{"compound": "Ca2AuGa3", "space_group": "Cm", "system": "-0.8% uniaxial strain along [001]", "method": "GGA-PBEsol", "density of states within about 0.2 eV of the Fermi level [states/eV per atom]": 0.401, "energy relative to the unstrained cell [meV/atom]": 0.254, "uniaxial stress, positive in tension [GPa]": -0.670}
{"compound": "TiSn3S6Se2", "space_group": "R-3m", "method": "LC-ωPBE+SOC", "calculated band gap [eV]": 5.4}
{"compound": "Mg2ZrO4", "space_group": "Imma", "method": "r²SCAN", "remark": "doubtful", "hole mass (harmonic mean over directions) [m_e]": 1.796}
{"compound": "Ta2NiAl3", "space_group": "P6_3/mmc", "system": "under 10 GPa", "method": "r²SCAN", "density of states within about 0.4 eV of the Fermi level [states/eV per atom]": 0.386}
{"compound": "InAu2Bi", "space_group": "Pmmn", "method": "BEEF-vdW", "energy of formation [eV per atom]": -0.1}
{"compound": "Cd2Hg2SeTe3", "space_group": "P3m1", "method": "MVS", "mean electron mass [electron masses]": 0.13}
{"compound": "WMoRhAg", "space_group": "Pmmm", "method": "GAM", "volume [Å³ per atom]": 16}
{"compound": "HfZr3N", "space_group": "Pm-3m", "method": "HSE", "remark": "doubtful: it includes the strain energy of another functional's geometry", "energy of formation [eV per atom]": -0.8}
{"compound": "Rb3TeF", "space_group": "Pm-3m", "method": "LDA", "lowest optical phonon at the zone centre (negative if imaginary) [cm⁻¹]": 51.33}
{"compound": "Pb2CdS2Se", "space_group": "P1", "method": "LDA", "volume [Å³ per atom]": 25}
{"compound": "Nb10SnPb", "space_group": "C2/m", "system": "uniaxial strain ∥ [100]: -0.75%", "method": "r²SCAN", "lowest optical phonon at the zone centre (negative if imaginary) [cm⁻¹]": 63.19}
{"compound": "HfScCu", "space_group": "P4/nmm", "system": "on the lattice of HfTiCu", "method": "HSE", "calculated band gap [eV]": 0.0}
{"compound": "VWSe2Te2", "space_group": "P3m1", "system": "lattice fixed to that of TaWSe2Te2", "method": "HSE", "density of states within about 0.2 eV of the Fermi level [states/eV per atom]": 0.102, "spin polarisation near the Fermi level [%]": 37.91, "largest spin moment on one atom [μB]": 1.363}
{"compound": "MgGeO3 ilmenite", "system": "(10-10)-plane biaxial strain: +1.5%", "method": "r²SCAN", "remark": "without LO-TO splitting", "top optical phonon [cm⁻¹]": 701, "observed": "unstrained MgGeO3 (R-3): highest zone-centre phonon = 719 cm⁻¹ (powder, 293 K, Raman spectroscopy)"}
{"compound": "Hf3S2Se2Te2", "space_group": "C2/m", "method": "rev-vdW-DF2", "volume [Å³ per atom]": 27}
{"compound": "Ag2ZnSnS4", "space_group": "Pc", "method": "BEEF-vdW", "calculated band gap [eV]": 0.7}
{"compound": "Hg7S2Se2Te3", "space_group": "R3m", "method": "SG4", "energy of formation [eV per atom]": -0.1}
{"compound": "Zn2PAt", "space_group": "I-42d", "method": "PET-MAD-S 1.6+D3(BJ) (machine-learned potential)", "volume [Å³ per atom]": 26}
{"compound": "A15 Fe", "space_group": "Pm-3n", "method": "HSE", "density of states within about 0.4 eV of the Fermi level [states/eV per atom]": 0.429, "spin polarisation near the Fermi level [%]": -47.99, "largest spin moment on one atom [μB]": 3.164, "observed": "Fe (γ (fcc), Fm-3m): ordered moment = 0.7 μB (for Fe, approximate, metastable γ-Fe at low temperature)"}
{"compound": "W2FeB2", "space_group": "Immm", "method": "GGA-PBEsol", "remark": "without LO-TO splitting", "top optical phonon [cm⁻¹]": 664}
{"compound": "ZrNi2P2", "space_group": "I4/mmm", "system": "(100) in-plane biaxial strain of +1%, no out-of-plane cell relaxation", "method": "HSE", "lowest optical phonon at the zone centre (negative if imaginary) [cm⁻¹]": 141.7}
{"compound": "ordered Sr0.25Ca0.75Ag2", "space_group": "Cm", "method": "SevenNet-l3i5 (machine-learned potential)", "volume [Å³ per atom]": 25}
{"compound": "BaInGeH", "space_group": "P3m1", "system": "lattice fixed to that of SrInGeH", "method": "HSE", "calculated smallest direct gap [eV]": 1.227}
{"compound": "ZrGeC2", "space_group": "P3m1", "system": "lattice fixed to that of ZrSiC2", "method": "LDA", "calculated band gap [eV]": 1.0}